Calculated properties

Ba₄AgAuO₆ in Cmcm
functional: vdW-DF-cx
remark: doubtful: it includes the strain energy of another functional's geometry
formation energy: -2.2 eV per atom

V₁₅Rh in Pm3̄m, vanadium-site Ti (Ti_V) (site 4 of 4), 1 in 30
functional: r²SCAN
lattice constant a: 5.974 Å
mean distance from the doped site to its 8 nearest neighbours: 2.635 Å
change in volume per atom: 0.807 %

FeIr₃ in P4/mmm
functional: GGA-PBEsol
lattice constant a: 3.767 Å
lattice constant c: 3.765 Å

Ga7AlN6P2 in P3m1, Sn substituting for P (next to 1 Al and 3 Ga), 1 in 8
functional: r2SCAN+SOC
remark: doubtful: it includes the strain energy of another functional's geometry
substitution energy: 2.8 eV

Nb₂GaC MAX phase, Ga-site Zn (Zn_Ga), 1 in 8
functional: r²SCAN
substitution energy: 0.6 eV

1T-TiSe₂
functional: HSE06+D3(BJ)
theoretical band gap: 0.0 eV
measured: band gap = 0.08 eV (1T, normal state (1x1x1), 300 K, ARPES)

BaMg₂P₂ in I4/mmm, neutral vacant Mg site (Va_Mg), 45-atom cell
functional: r²SCAN
mean outward shift of the defect site's first shell of neighbours: 0.127 Å
largest shift of a host atom: 0.205 Å

V₂MoRu in P4/mmm, neutral vacant vanadium site (Va_V), 32-atom cell
functional: r²SCAN
density of states within about 0.4 eV of the Fermi level: 0.630 states/eV per atom

ordered HfS₁.₆Se₀.₄ in C2/m
functional: r2SCAN+rVV10
remark: doubtful
mean electron effective mass: 0.60 electron masses

Mg5Ag6Al in C2/m, Sn substituting for Mg (site 3 of 3), 1 in 10
functional: HSE
density of states within about 0.4 eV of the Fermi level: 0.220 states/eV per atom

ordered Ge₀.₁₂₅Si₀.₈₇₅ in C2/m, Ge-site Sb (Sb_Ge), 1 in 6
functional: r²SCAN
remark: doubtful
substitution energy: 1.2 eV

CaPtAuAl₂ in Fmm2
functional: HSE12s+SOC
volume: 20 Å³ per atom

Cs2AgVS4 in Fddd, (010) surface, 7.0 Å film
functional: HSE
electron affinity: 2.5 eV

CaMnF6 in R-3, Sn substituting for Ca, 1 in 4
functional: r2SCAN+rVV10
substitution energy: 4.3 eV

Ba₄AsSe₂Cl in P2/m
functional: r²SCAN
lattice constant a: 8.082 Å
lattice constant b: 4.719 Å
lattice constant c: 8.119 Å

Ta₂NbNi₃Al₆ in Cm, neutral vacant Al site (Va_Al) (site 1 of 6), 36-atom cell
functional: r²SCAN
density of states within about 0.4 eV of the Fermi level: 0.629 states/eV per atom

spinel Rb₂HgC₄N₄, C-site P (P_C), 1 in 16
functional: DD-r2SCANH
theoretical gap between filled and empty levels: 4.769 eV
net spin moment of the cell: 1 μB
largest spin moment on one atom: 0.406 μB

Sr₄Zn₃Ga in Pmm2, neutral vacant Sr site (Va_Sr) (next to 2 Ga and 5 Zn), 32-atom cell, from the pure elements
functional: MACE-MPA-0 (machine-learned potential)
remark: doubtful: it relaxed to a cell whose proportions differ from the given one's by over 8%
formation energy: 1.6 eV

ordered Cd₀.₆Zn₀.₄Te(100) surface in I4̄m2, 8.9 Å film
functional: HSE
electron affinity: 3.4 eV

Ti2Rh6B in Fm-3m, (111) surface, 9.0 Å film
functional: BLYP
remark: doubtful: it includes the strain energy of another functional's geometry
surface energy: 1.8 J/m²

SrLa₃LiMg in I4/mmm
functional: mBEEF
density of states within about 0.4 eV of the Fermi level: 1.334 states/eV per atom

Sc₄Cu₂GaAl in R3̄m, neutral vacant Al site (Va_Al), 32-atom cell
functional: optPBE-vdW
density of states within about 0.4 eV of the Fermi level: 0.907 states/eV per atom

CsBi₂F₇ in Cmmm
functional: OFR2
remark: doubtful: it includes the strain energy of another functional's geometry
formation energy: -2.5 eV per atom

ordered Ge₀.₇₅Si₀.₂₅ in R3̄, neutral vacant Si site (Va_Si), 64-atom cell
functional: HSEsol
density of states within about 0.4 eV of the Fermi level: 0.112 states/eV per atom

TlCoB₂O₆ in R3̄, neutral vacant B site (Va_B), 30-atom cell, from the pure elements
functional: r²SCAN
formation energy: 8.7 eV

TiCuAl in P-6m2, (11-20) surface, 8.4 Å film
functional: HSEsol
density of states within about 0.2 eV of the Fermi level: 0.634 states/eV per atom

Ba8Pt3Pd2 in C2/m, neutral Pd-on-Pt antisite (site 2 of 2), 26-atom cell, from the pure elements
functional: MS-PBEl
remark: doubtful: it includes the strain energy of another functional's geometry
formation energy: 0.5 eV

1T-PdSe₂(112̄0) surface, 5.6 Å film
functional: GGA-PBEsol
density of states within about 0.2 eV of the Fermi level: 0.327 states/eV per atom

La₅AgSn₂ in I4/mmm, Ag-site Li (Li_Ag), 1 in 4
functional: r²SCAN
density of states within about 0.4 eV of the Fermi level: 1.013 states/eV per atom

MnAu₄Ag(101) surface in P4/mmm, 6.3 Å film
functional: r2SCAN+rVV10
remark: not the ground state
density of states within about 0.2 eV of the Fermi level: 0.330 states/eV per atom
spin polarisation near the Fermi level: -7.66 %
largest spin moment on one atom: 4.376 μB

Y₂Pt₈P in Cm, neutral interstitial O (Oᵢ), 33-atom cell
functional: MS-B86bl
density of states within about 0.4 eV of the Fermi level: 0.433 states/eV per atom

Bi₂Te₂S in C2/m
functional: HSE06+D3
lattice constant a: 7.342 Å
lattice constant b: 4.239 Å
lattice constant c: 10.41 Å
density: 7.436 g/cm³
mean distance to the nearest neighbour: 3.005 Å
mean distance from Te to its 3 nearest neighbours: 3.016 Å
measured: Bi2Te2S (tetradymite, R-3m): density = 7.237 g/cm³ (natural mineral)